First-principles data

crystal, symmetry, case, experiment, method, remark, result
Bi2O2Te, I4/mmm, -, -, rMS-RPBEl, -, electronic density of states near the Fermi level (within about 0.2 eV) 0.057 states/eV per atom
Zn3CdSe2Te2, P3m1, -, -, PET-MAD-S 1.6 (machine-learned potential), -, ΔEf -0.66 eV/atom
SnNb4Sc4Ge3, I4mm, -, -, HISS+SOC, -, volume per atom 19.5 Å3/atom
GePb8C, R3m, -, -, r²SCAN, -, volume per atom 35.0 Å3/atom
SnPbSSe, P2/m, -, -, r2SCAN+rVV10, -, ΔEf -0.57 eV/atom
alpha′-Ag3In, Pm-3m, -, -, PET-OMAD-S (machine-learned potential), without LO-TO splitting, highest optical phonon frequency at Γ 157 cm⁻¹
PtTa5, C2/m, "biaxial ε∥ = +0.75%, (100) plane", -, GGA-PBEsol, -, frequency of the lowest Γ-point optical mode (negative values denote imaginary frequencies) 101.1 cm⁻¹
GaInPSb, P3m1, "[0001], [1-100] shear strain component = +6.75%", -, DFT-LDA, doubtful: the gap is so narrow that the bands may be crossed or inverted, calculated band gap 0.04 eV
Bi2CsF7, Cmmm, -, -, GGA-PBEsol, -, bulk modulus B0 50 GPa
SnCdNa2Se4, I-4, lattice parameters set to Na2CdSnS4 values, -, r2SCAN+D3(BJ)-ATM, -, direction-averaged optical dielectric constant 4.960; polarization-averaged long-wavelength refractive index 2.227; birefringence Δn (ne − no) 0.033
Au2CuAsS4, I-42m, -, -, r²SCAN, -, ΔEf -0.03 eV/atom
Ni2VNb, Imma, -, -, GGA-PBEsol, -, volume per atom 12.9 Å3/atom
MnFeO2, P4/mmm, -, -, HSE, -, calculated band gap 0.00 eV
SrPt3P, I4mm, on the lattice of CaPt3P, -, r²SCAN, -, electrical resistivity at 300 K 46.4 micro-ohm cm
Ti2Hf, P-62m, -, -, r2SCAN+rVV10, -, electronic density of states near the Fermi level (within about 0.2 eV) 0.818 states/eV per atom
BiInO2, P63/mmc, -, -, v2-sregTM, -, calculated band gap 0.00 eV
ZnCuMo, P4mm, -, -, r²SCAN, -, ΔEf 0.12 eV/atom
Ta2Mg4O9, P63/m, -, Ta2Mg4O9 (P-3c1): volume 10.82 Å³/atom (diffraction), SevenNet-l3i5 (machine-learned potential), -, volume per atom 11.5 Å3/atom
Hg2STe, P-4m2, "+3% biaxial strain in (001), no Poisson relaxation", -, Stillinger-Weber (force field), -, "total energy per atom referenced to zero strain 17.14 meV per atom; average in-plane normal stress (+ tensile, − compressive) 3.033 GPa"
3R beta-CuCNS, R3m, -, CuCNS (Pbca): volume 16.53 Å³/atom (diffraction), DFT-LDA, -, volume per atom 16.0 Å3/atom
Ni3Ge, P63/mmc, uniaxial [1-100] strain of -1.2%, -, r2SCAN+rVV10, -, "electronic density of states near the Fermi level (within about 0.2 eV) 0.670 states/eV per atom; total energy per atom referenced to zero strain 1.289 meV per atom; uniaxial stress (+ tensile, − compressive) -3.117 GPa"
Zn2La2Ba, Cmmm, lattice parameters set to BaCa2Zn2 values, -, GGA-PBEsol, without LO-TO splitting, highest optical phonon frequency at Γ 166 cm⁻¹
SnY2Se4, C2/m, -, -, TASK, -, calculated band gap 1.51 eV
SnNa2GeCl6, R3, -, -, PET-MAD-S 1.6 (machine-learned potential), -, frequency of the lowest Γ-point optical mode (negative values denote imaginary frequencies) 44.86 cm⁻¹
Au3Zr2Cd, P4/mmm, -, -, r2SCAN-L, -, volume per atom 19.8 Å3/atom
Zn3Ag6AuCd2, C2/m, -, -, PET-OMat-S (machine-learned potential), -, shear sound speed (polycrystalline) 1.283 km s⁻¹; Debye temperature derived from elastic moduli 166.1 K
Ti2Nb3TaC3, P3m1, -, -, GGA-PBEsol, -, frequency of the lowest Γ-point optical mode (negative values denote imaginary frequencies) -63.70 cm⁻¹
B19 AuTi martensite, -, "biaxial ε∥ = -2%, (100) plane", -, EAM (force field), -, frequency of the lowest Γ-point optical mode (negative values denote imaginary frequencies) 50.92 cm⁻¹
Sn2Cu2Pd, P-6m2, -, -, DFT-LDA, -, ΔEf -0.07 eV/atom
PbSi7, P3m1, -, -, GGA-PBEsol, -, electronic density of states near the Fermi level (within about 0.2 eV) 0.177 states/eV per atom
InSnSb, P63mc, +2.4% uniaxial strain along [0001], -, GGA-PBEsol, -, "electronic density of states near the Fermi level (within about 0.2 eV) 0.450 states/eV per atom; total energy per atom referenced to zero strain 1.983 meV per atom; uniaxial stress (+ tensile, − compressive) 1.006 GPa"
AuBe5-type Ni5Zr, F-43m, -, -, HSE, "doubtful: the cells may be in different spin or electronic states, so their differences needn't come from the stated change", electronic density of states near the Fermi level (within about 0.2 eV) 0.288 states/eV per atom